* orthorhombic FeAu$_{3}$ (Pmmn), keeping the TaAu$_{3}$ lattice: DFT-HSE06 density of states within about 0.2 eV of the Fermi energy 0.252 states/eV per atom, near-E$_{F}$ spin polarization -20.04 %, largest on-site spin moment 3.634 μB [lab value: unstrained FeAu3 (alloy, Fm-3m): ordered moment 3 μB (for Fe, SQUID magnetometry)]
* tetragonal FeRh$_{2}$In (P4/mmm), at 3 gigapascals: DFT-PBEsol density of states within about 0.2 eV of the Fermi energy 0.839 states/eV per atom, mean Fermi velocity ⟨v$_{F}$⟩ 2.277 10⁵ m/s, near-E$_{F}$ spin polarization -71.32 %, largest on-site spin moment 3.217 μB
* LaPdSn2Si (I4mm): DFT-r2SCAN density of states within about 0.2 eV of the Fermi energy 0.244 states/eV per atom
* tetragonal SrRhGa$_{6}$ (P4/mmm): HSE12s density of states within about 0.2 eV of the Fermi energy 0.283 states/eV per atom
* monoclinic Nb$_{6}$Cr (C2/m): DFT-r2SCAN density of states within about 0.2 eV of the Fermi energy 1.210 states/eV per atom
* tetragonal AgSn$_{2}$ (I4/mcm), keeping the AgIn$_{2}$ lattice: DFT-PBEsol density of states within about 0.2 eV of the Fermi energy 0.387 states/eV per atom, orientationally averaged unscreened plasma frequency 7.374 eV, unscreened plasma energy in the basal plane 7.306 eV, bare c-axis plasma frequency ω$_{p}$,c 7.507 eV, ⟨ρλ⟩ (orientational average) 10.07 10⁻¹⁶ Ω m², basal-plane resistivity scaling figure of merit (ρ$_{0λ}$) 10.18 10⁻¹⁶ Ω m²
* TaNi6Cd (P4/mmm): MS0 density of states within about 0.2 eV of the Fermi energy 0.826 states/eV per atom
* monoclinic Nb$_{2}$S$_{5}$ (C2/m): DFT-PBEsol density of states within about 0.2 eV of the Fermi energy 0.105 states/eV per atom, polycrystalline shear modulus in the Voigt-Reuss-Hill approximation 12.78 GPa, Young's modulus (Voigt–Reuss–Hill average) 33.73 GPa, ν$_{VRH}$ 0.320, longitudinal wave velocity of the polycrystalline aggregate 4.139 km/s, shear sound speed (polycrystalline) 2.131 km/s
* CuAgPb2N2O2 (Pm): PBEsol+D3(BJ) density of states within about 0.2 eV of the Fermi energy 0.206 states/eV per atom
* tetragonal Zr$_{2}$CuH$_{2}$ (I4/mmm), keeping the Zr$_{2}$PdH$_{2}$ lattice: vdW-DF2 density of states within about 0.2 eV of the Fermi energy 0.784 states/eV per atom
* TiMoSSe3 (P3m1): r²SCAN+D3(BJ) density of states within about 0.2 eV of the Fermi energy 0.298 states/eV per atom
* CaPd2Ga3 (P6/mmm): BLYP density of states within about 0.2 eV of the Fermi energy 0.521 states/eV per atom
* monoclinic Be$_{2}$Pb$_{2}$BiSb$_{3}$ (C2): TM density of states within about 0.2 eV of the Fermi energy 0.145 states/eV per atom
* cubic Ag$_{2}$RuBr$_{6}$ (Fm$\bar{3}$m): DFT-r2SCAN (remark: not the ground state) density of states within about 0.2 eV of the Fermi energy 0.428 states/eV per atom, near-E$_{F}$ spin polarization -100 %, largest on-site spin moment 1.369 μB
* cubic ZrNi$_{4}$Ag (F$\bar{4}$3m), (001)-plane biaxial strain: +1.2%: DFT-HSE06 density of states within about 0.2 eV of the Fermi energy 0.396 states/eV per atom
* tetragonal ScMn$_{2}$Si$_{2}$ (I4/mmm): DFT-r2SCAN density of states within about 0.2 eV of the Fermi energy 0.539 states/eV per atom, near-E$_{F}$ spin polarization -21.78 %, largest on-site spin moment 2.360 μB
* monoclinic Li$_{2}$TiCrS$_{4}$ (P2/m): optB86b-vdW (remark: doubtful) density of states within about 0.2 eV of the Fermi energy 0.480 states/eV per atom, near-E$_{F}$ spin polarization -48.81 %, largest on-site spin moment 2.747 μB
* Sc2HfCu2 (P-3m1): BLYP density of states within about 0.2 eV of the Fermi energy 1.276 states/eV per atom
* rhombohedral CaCu$_{4}$P$_{2}$ (R$\bar{3}$m): HSE12 density of states within about 0.2 eV of the Fermi energy 0.065 states/eV per atom
* orthorhombic Gd$_{2}$Ni$_{2}$Si$_{5}$Ge (Amm2): PBEsol+SOC density of states within about 0.2 eV of the Fermi energy 0.343 states/eV per atom, largest on-site spin moment 6.674 μB, largest single-atom μ$_{orb}$ (magnitude) 0.116 μB
* cubic TiRu$_{2}$In (Fm$\bar{3}$m): DFT (LDA) density of states within about 0.2 eV of the Fermi energy 1.039 states/eV per atom, mean Fermi velocity ⟨v$_{F}$⟩ 2.747 10⁵ m/s, polycrystalline shear modulus in the Voigt-Reuss-Hill approximation 76.78 GPa, Young's modulus (Voigt–Reuss–Hill average) 207.3 GPa, elastic stiffness constant C$_{11}$ 306.1 GPa, elastic stiffness constant C$_{12}$ 192.2 GPa
* Mg2Sc2Ir4B (I4/mmm): DFT-PBEsol density of states within about 0.2 eV of the Fermi energy 0.299 states/eV per atom, polycrystalline shear modulus in the Voigt-Reuss-Hill approximation 55.25 GPa, Young's modulus (Voigt–Reuss–Hill average) 149.0 GPa, elastic stiffness constant C$_{11}$ 292.5 GPa, elastic stiffness constant C$_{12}$ 75.39 GPa, elastic stiffness constant C$_{13}$ 124.6 GPa
* hexagonal Nb$_{2}$BP (P6$_{3}$/mmc): DFT-PBEsol density of states within about 0.2 eV of the Fermi energy 0.286 states/eV per atom, polycrystalline shear modulus in the Voigt-Reuss-Hill approximation 147.4 GPa, Young's modulus (Voigt–Reuss–Hill average) 361.7 GPa, elastic stiffness constant C$_{11}$ 355.4 GPa, elastic stiffness constant C$_{12}$ 126.5 GPa, elastic stiffness constant C$_{13}$ 154.2 GPa
* rhombohedral Ca$_{2}$CuAl$_{3}$ (R$\bar{3}$m): DFT (LDA) density of states within about 0.2 eV of the Fermi energy 0.494 states/eV per atom
* Y3ScO (Pm-3m): DFT (LDA) density of states within about 0.2 eV of the Fermi energy 1.066 states/eV per atom
* orthorhombic FePt$_{3}$B$_{2}$ (Fmm2): DFT-r2SCAN density of states within about 0.2 eV of the Fermi energy 0.507 states/eV per atom, near-E$_{F}$ spin polarization -35.85 %, largest on-site spin moment 3.021 μB
* trigonal Ga$_{3}$SbN$_{3}$As (P3m1): DFT-HSE06 density of states within about 0.2 eV of the Fermi energy 0.192 states/eV per atom, elastic stiffness constant C$_{11}$ 147.3 GPa, elastic stiffness constant C$_{12}$ 78.57 GPa, elastic stiffness constant C$_{13}$ 3.72 GPa, elastic stiffness constant C$_{33}$ 31.46 GPa, elastic stiffness constant C$_{44}$ -2.54 GPa
* hexagonal NbAu$_{2}$ (P6/mmm): AM05+SOC density of states within about 0.2 eV of the Fermi energy 0.309 states/eV per atom, mean Fermi velocity ⟨v$_{F}$⟩ 6.276 10⁵ m/s
* rhombohedral GeSi$_{6}$C (R3m): DFT-PBEsol density of states within about 0.2 eV of the Fermi energy 0.056 states/eV per atom
* monoclinic NbNi (P2$_{1}$/m), keeping the MoNi lattice: DFT (LDA) density of states within about 0.2 eV of the Fermi energy 0.969 states/eV per atom, mean Fermi velocity ⟨v$_{F}$⟩ 3.328 10⁵ m/s
* orthorhombic LiTiZnGa (Pmmm): vdW-DF-cx density of states within about 0.2 eV of the Fermi energy 0.528 states/eV per atom, mean Fermi velocity ⟨v$_{F}$⟩ 3.902 10⁵ m/s
* tetragonal AgCu$_{2}$Br$_{4}$ (I$\bar{4}$), keeping the AgCu$_{2}$I$_{4}$ lattice: DFT-r2SCAN density of states within about 0.2 eV of the Fermi energy 1.258 states/eV per atom